yttrium orthovanadate (I4_1/amd, tetragonal), uniaxial strain ε = +1% along [001] by PBEsol (remark: without LO-TO splitting) => highest Γ-point phonon frequency 898 cm-1; vs measured: unstrained YVO4 (I41/amd): highest zone-centre phonon = 892 cm⁻¹ (Raman scattering)
Al2 Ca2 Se5 (P-3m1, trigonal) by vdW-DF3-opt1 (remark: without LO-TO splitting) => highest Γ-point phonon frequency 461 cm-1